First-principles data

| Compound | Symmetry | System | Method | Volume [Å³ per atom] | measured |
|---|---|---|---|---|---|
| L-Mg2NF | - | at a pressure of 5 GPa | r2SCAN | 10.4 | Mg2NF (I41/amd) at ambient pressure: volume 11.00 Å³/atom (diffraction) |
| Mo2RuNi intermetallic | No. 65 | - | BLYP | 14.7 | - |
| B6N5As | No. 25 | - | PBEsol | 6.9 | - |
| LaH2Br | No. 166 | at a pressure of 6 GPa | LDA | 15.7 | - |
| MoHfS3Te | No. 156 | at a pressure of 3 GPa | rVV10 | 20.7 | - |
| AgCuTl2S4 | I-42m | - | SG4 | 23.2 | - |
| BaHfBi2 intermetallic | No. 166 | - | MS-PBEl | 33.9 | - |
| scandium aluminum oxide ScAlO3 | No. 11 | biaxially strained by -1.5% in the (100) plane | MACE-MPA-0 (machine-learned potential) | 12.0 | unstrained ScAlO3 (Pnma): volume 9.30 Å³/atom (293 K, diffraction) |
| Zn3BN3 | No. 123 | - | LDA | 10.0 | - |
| ScInSeTe2 | No. 166 | - | r²SCAN+rVV10 | 28.9 | - |
| Ba2SSe | P4/mmm | - | MS2 | 34.6 | - |
| tin silicide SnSi5 | No. 44 | - | GFN1-xTB (tight binding) | 23.3 | - |